Benchmark for EuCo2Si2 (I4/mmm)

Lattice constant c
- measured: 9.836 Å (300 K, synchrotron powder diffraction)
- measured: 9.825 Å (30 K, synchrotron powder diffraction)
- calculated, GGA-PBEsol: 9.911 Å
- calculated, GGA-PBE: 10.04 Å

Debye temperature
- measured: 332 K (single crystal, calorimetric, low-temperature specific heat)
- calculated, SevenNet-l3i5 (machine-learned potential): 385.7 K
- calculated, r²SCAN: 466 K
- calculated, GGA-PBEsol: 468.9 K

Band gap
- measured: 0 eV (a metal, no gap)
- calculated, GGA-PBEsol: 0.00 eV
- calculated, LDA (VWN): 0.00 eV
- calculated, GGA-PBE: 0.00 eV
- calculated, HSE12: 0.00 eV
- calculated, r²SCAN: 0.00 eV
- calculated, optB86b-vdW+U: 0.00 eV
- calculated, v2-sregTM: 0.00 eV
- calculated, HSE: 0.00 eV

Lattice constant a
- measured: 3.922 Å (300 K, synchrotron powder diffraction)
- measured: 3.913 Å (30 K, synchrotron powder diffraction)
- calculated, GGA-PBE: 3.915 Å
- calculated, GGA-PBEsol: 3.862 Å